PBE predicts that δ-ZrH2 has a formation energy of -0.58 eV/atom. In the lab, ZrH2 (I4/mmm) shows a formation enthalpy of -169 kJ/mol (single crystal, 298 K).

PBEsol gives NbV3O8 (niobium vanadium oxide) in Pmmm ([100]–[010] shear strain: +1.5%) a calculated band gap of 0.00 eV.

PBE+D3(BJ) predicts that ordered Mo0.75W0.25Se2 in Pmm2 (under biaxial strain of -0.75% in the (010) plane) has a hole mass (harmonic mean over directions) of 0.959 m_e, an energy relative to the unstrained cell of 1.746 meV/atom and a mean in-plane stress, positive in tension of -1.728 GPa.

mBJ gives ordered Ge0.5Si0.5O2 in P21 a hole mass (harmonic mean over directions) of 3.759 m_e.

LDA gives ScPb2AsO6 in Fm-3m a hole mass (harmonic mean over directions) of 0.513 m_e.

optB88-vdW predicts that CO2 in C2/c has a hole mass (harmonic mean over directions) of 1.961 m_e.

r2SCAN predicts that Ni3IrGe2Si2 in I4mm ([110] axis strained uniaxially by -3%) has a calculated band gap of 0.00 eV.

rigid-ion Morse (force field) predicts that SnGeSiO6 in P2 has a lowest optical phonon at the zone centre (negative if imaginary) of -38.52 cm⁻¹.

PBE+D3(BJ) gives In2Ga2S3Se in P3m1 a mean electron effective mass of 0.15 m_e.

LDA predicts that CuI in P4/nmm has a calculated smallest direct gap of 1.447 eV. Experiment gives CuI (F-43m) a band gap of 3.0 eV.

PBE predicts that HfNiGe2 (hafnium nickel germanide) in Pmc21 has a density of states within about 0.2 eV of the Fermi level of 0.555 states/eV per atom, a shear modulus (Hill average) of 38.05 GPa and a Young's modulus (Hill average) of 102.2 GPa.

PET-OMat-S (machine-learned potential) gives NaLi2Sc3N3Cl3 in Cm (biaxially strained by +2.4% in the (010) plane, cell otherwise fixed) an energy relative to the unstrained cell of 6.964 meV/atom and a mean in-plane stress, positive in tension of 2.872 GPa.

PET-OMat-S (machine-learned potential) predicts that Mn2PdZn intermetallic in P4/mmm (biaxially strained by +2.4% in the (001) plane, cell otherwise fixed) (remark: not the ground state) has an energy relative to the unstrained cell of 10.91 meV/atom and a mean in-plane stress, positive in tension of 4.620 GPa.

LDA gives ordered Sn1.5Ge0.5C in P3m1 a density of states within about 0.2 eV of the Fermi level of 0.157 states/eV per atom.

PET-OMAD-S (machine-learned potential) predicts that Au4O3S3 in C2 (under biaxial strain of +3% in the (001) plane) has a volume of 17.3 Å³/atom.

GW (G₀W₀@PBE) predicts that orthorhombic GeS (under biaxial strain of +1.2% in the (100) plane) has a calculated smallest direct gap of 1.770 eV. In experiments on unstrained GeS (Pnma), the smallest direct gap is 1.6 eV (single crystal, room-temperature absorption).